{"compound": "tetragonal Ca2OTe", "space_group": "P4/nmm", "method": "CAM-B3LYP", "calculated minimum direct energy gap [eV]": 5.627}
{"compound": "zinc-blende BP", "method": "evGW0@PBEsol", "calculated minimum direct energy gap [eV]": 4.459, "measured": "BP (F-43m): smallest direct gap = 4.25 eV (film, photo- and electroreflectance)"}
{"compound": "GaAl2N3", "space_group": "P3m1", "method": "HSE06 hybrid DFT", "calculated minimum direct energy gap [eV]": 4.344, "measured": "GaAl2N3 (alloy, P63mc): band gap = 4.87 eV (film, optical transmittance and reflectance)"}
{"compound": "Sn5GeAs6", "space_group": "Cm", "method": "HISS", "calculated minimum direct energy gap [eV]": 0.754}
{"compound": "Cd3Zn3Se5Te", "space_group": "P3m1", "method": "PBEsol+D3", "calculated minimum direct energy gap [eV]": 0.603}
{"compound": "SrLi2Te2", "space_group": "I4/mmm", "method": "vdW-DF3-opt2", "calculated minimum direct energy gap [eV]": 1.701}
{"compound": "trigonal CdS", "space_group": "P3221", "method": "mTASK", "calculated minimum direct energy gap [eV]": 2.756, "measured": "CdS (P63mc): band gap = 2.5 eV (298 K)"}
{"compound": "monoclinic Zn2Cd3Se4Te", "space_group": "Cm", "system": "at a pressure of 2 GPa", "method": "HSE06 hybrid DFT", "calculated minimum direct energy gap [eV]": 1.625}
{"compound": "rhombohedral Hg3MgSeTe3", "space_group": "R3m", "method": "HSEsol", "calculated minimum direct energy gap [eV]": 0.326}
{"compound": "hexagonal SO3", "space_group": "P6322", "method": "HSE06 hybrid DFT", "calculated minimum direct energy gap [eV]": 0.903}
{"compound": "rhombohedral CdGeIn4O8", "space_group": "R3m", "method": "HSE06 hybrid DFT", "calculated minimum direct energy gap [eV]": 2.001}
{"compound": "wolframite-type TaScO4", "space_group": "P2/c", "method": "HSE06 hybrid DFT", "calculated minimum direct energy gap [eV]": 5.837}